Cu2(PO4)(OH) (Pnnm): theory against experiment

### Volume
| source | value | notes |
|---|---|---|
| expt. | 11.02 Å³/atom | 200 K, diffraction |
| expt. | 11.02 Å³/atom | 180 K, diffraction |
| expt. | 11.04 Å³/atom | diffraction |
| r2SCAN | 11.11 Å³/atom | calculated |

### Band gap
| source | value | notes |
|---|---|---|
| expt. | 3.2 eV | powder |
| expt. | 3.43 eV | powder, diffuse reflectance |
| r2SCAN | 1.16 eV | calculated |

### Formation energy
| source | value | notes |
|---|---|---|
| expt. | -1384 kJ/mol, or -1.594 eV/atom | formation enthalpy, powder, 298.15 K, acid-solution calorimetry in 5 N HCl |
| r2SCAN | -1.47 eV/atom | calculated |
| SevenNet-0+D3(BJ) (machine-learned potential) | -1.29 eV/atom | calculated |
| PBE | -1.281 eV/atom | calculated |

### Density
| source | value | notes |
|---|---|---|
| expt. | 3.972 g/cm³ | libethenite, X-ray density |
| expt. | 3.97 g/cm³ | libethenite, single crystal |
| expt. | 4 g/cm³ | libethenite |
| expt. | 3.93 g/cm³ | libethenite, single crystal, calculated from unit cell, X-ray |
| r2SCAN | 3.97 g/cm³ | calculated |